Calculated properties

[PBEsol] rhombohedral SnSi4CGe4 (R3m), at 1 GPa: average volume per atom = 20 Å³ per atom
[PBEsol] orthorhombic CaCdB4H16 (Cmm2): average volume per atom = 10 Å³ per atom
[PBE] Mg3CdN (Pm-3m): average volume per atom = 17 Å³ per atom
[r²SCAN] zinc-blende manganese monotelluride, at 3 GPa: average volume per atom = 31 Å³ per atom; vs lab value: MnTe (P63/mmc) at ambient pressure: volume 25.25 Å³/atom (diffraction)
[LDA] hexagonal MoTaS4 (P-6m2): average volume per atom = 17 Å³ per atom
[SevenNet-l3i5 (machine-learned potential)] orthorhombic ordered RuZr0.5Ti0.5N2 (Cmmm), at 2 GPa: average volume per atom = 10 Å³ per atom
[PBEsol] rhombohedral LiInTe2 (lithium indium ditelluride) (R3m), -1% biaxial strain in the (0001) plane: average volume per atom = 31 Å³ per atom
[r²SCAN] tetragonal LaLuAl2O6 (P4/mmm), at 5 GPa: average volume per atom = 10 Å³ per atom
[PBEsol] xenotime-type lutetium(III) phosphate: average volume per atom = 11 Å³ per atom; vs lab value: volume 11.45 Å³/atom (diffraction)
[PBEsol] cubic KCdI3 (Pm-3m), at 2 GPa: average volume per atom = 38 Å³ per atom
[PET-OMat-S (machine-learned potential)] orthorhombic NbWSe5 (Pmn21), at 2.5 GPa: average volume per atom = 30 Å³ per atom
[GFN1-xTB (tight binding)] B3 aluminum monophosphide: average volume per atom = 21 Å³ per atom
[PBEsol] GaAlP2 (P-4m2): average volume per atom = 20 Å³ per atom
[PBEsol] trigonal Sc2AlN3 (P-3m1), -1.6% uniaxial strain along [0001]: average volume per atom = 10 Å³ per atom
[PET-MAD-S 1.6 (machine-learned potential)] rhombohedral Zr5Al2C3 (R-3m): average volume per atom = 17 Å³ per atom
[PBE] SrPbF4 (R-3m), +1% biaxial strain in the (0001) plane: average volume per atom = 18 Å³ per atom